First-principles data

Task: estimate the PBE+U result for Ba3ZrTi2O9 in Amm2, orthorhombic (remark: doubtful).
Answer: direction-averaged hole mass mh (harmonic mean) 1.387 m₀

Task: estimate the HSE06@PBE result for pyrite-type HAlO2.
Answer: calculated smallest direct gap 7.330 eV

Task: estimate the GGA-PBE result for TiAl in Pmmm, orthorhombic (ordered P4/mmm structure).
Answer: unit-cell parameter a 2.821 angstrom, lattice constant b 4.071 angstrom, unit-cell edge length c 8.482 angstrom, D_calc 3.829 g/cm3 and average nearest-neighbor distance 2.821 angstrom
Experimentally, TiAl (γ, P4/mmm) has a density of 3.83 g/cm³.

Task: estimate the HSE result for SnGeInSb3Te8 in Pm.
Answer: calculated energy band gap 0.0 eV

Task: estimate the PBE+D3(BJ) result for SnPt2S6 in P-31m, trigonal (-1% biaxial strain parallel to (0001)) (remark: doubtful).
Answer: static dielectric constant 14

Task: estimate the GGA-PBE result for Sr2GaVN4 in P4mm, tetragonal (remark: doubtful: it includes the strain energy of another functional's geometry).
Answer: formation enthalpy -0.7 eV per atom

Task: estimate the optB88-vdW result for TiSiO4 in F-43m, cubic (remark: doubtful: it includes the strain energy of another functional's geometry).
Answer: formation enthalpy -3.0 eV per atom

Task: estimate the GGA-PBE result for NaPt4Sb2 in R-3m (on the lattice of NaCu4Sb2).
Answer: average DOS within approximately ±0.2 eV of the Fermi level 0.588 states/eV per atom

Task: estimate the GGA-PBE result for ErFeGe in Pmc2_1, orthorhombic.
Answer: formation enthalpy -0.5 eV per atom

Task: estimate the HSE result for cubic SrTiO3 in Pm-3m, cubic (+1% biaxial strain parallel to (001)).
Answer: calculated smallest direct gap 3.578 eV
In the lab, unstrained SrTiO3 (cubic perovskite, Pm-3m) shows a smallest direct gap of 3.75 eV (Γ-Γ).

Task: estimate the PET-OMat-S+D3(BJ) (machine-learned potential) result for GaAl4PAs4 in R3m, rhombohedral.
Answer: GH 41.19 GPa, polycrystalline Young's modulus (Hill) 104.3 GPa, elastic stiffness coefficient c11 137.3 GPa, elastic stiffness coefficient c12 46.95 GPa, elastic stiffness coefficient c13 38.32 GPa and elastic stiffness coefficient c33 146.7 GPa

Q: What does GLLB-SC give for TiSi2O6 in C2 (remark: doubtful)?
A: The me* is 8.21 m₀.

Q: What does GGA-PBEsol give for Tl2BiSbSe4 in C2/m (-1% biaxial strain in the (010) plane)?
A: The strain energy Es is 1.519 meV atom⁻¹ and the mean in-plane stress (negative in compression) is -0.854 GPa.

Task: estimate the GGA-PBE result for BaSrTi2O6 in Fm-3m, cubic ([001], [110] shear strain component = +1.12%).
Answer: calculated smallest direct gap 1.722 eV
Experimentally, BaSrTi2O6 (alloy, Pm-3m) has a smallest direct gap of 3.96 eV (film, optical transmittance).

Q: What does HSE06@PBE give for TaSbO5 in Cmmm, orthorhombic (at p = 10 GPa)?
A: The calculated energy band gap is 2.6 eV.

Q: What does vdW-DF-C09 give for CaAl2HfO6 in R32, rhombohedral (remark: doubtful: it includes the strain energy of another functional's geometry)?
A: The formation enthalpy is -3.5 eV per atom.

Q: What does GGA-PBEsol give for cubic LaScO3?
A: The calculated smallest direct gap is 2.759 eV.
Measurements on LaScO3 (Pnma) find a band gap of 6.0 eV (onset of optical conductivity).

Task: estimate the DFT-LDA result for orthorhombic CrB.
Answer: average DOS within approximately ±0.2 eV of the Fermi level 0.650 states/eV per atom and avg. Fermi velocity vF 3.493 10⁵ m/s

Task: estimate the GGA-PBEsol result for Bi2AlRuO6 in R3, rhombohedral.
Answer: average DOS within approximately ±0.2 eV of the Fermi level 0.479 states/eV per atom, spin polarization near the Fermi level -86.14 % and largest local spin magnetic moment μ_spin 0.660 μ_B

Task: estimate the DFT-LDA result for In5Ga3S8 in P3m1, trigonal.
Answer: me* 0.15 m₀

Task: estimate the SCAN result for theta-TaN.
Answer: total density of states (TDOS) at EF 0.029 states/eV per atom

Task: estimate the WC result for NbTiSi2 in Cmmm, orthorhombic (remark: doubtful).
Answer: avg. Fermi velocity vF 4.211 10⁵ m/s

Task: estimate the r²SCAN result for Pb2ZrHfO6 in R3m.
Answer: unit-cell parameter a 5.867 angstrom, unit-cell edge length c 14.57 angstrom, D_calc 8.944 g/cm3 and average nearest-neighbor distance 2.112 angstrom

Task: estimate the GGA-PBEsol result for Lu2Ni12P7 in P-6, hexagonal (+1.5% biaxial strain parallel to (0001)).
Answer: unit-cell parameter a 9.048 angstrom, unit-cell edge length c 3.552 angstrom, D_calc 8.382 g/cm3, average nearest-neighbor distance 2.280 angstrom, minimum distance from Lu to its nearest neighbors 2.814 angstrom and longest Lu bond length in the first coordination shell 3.220 angstrom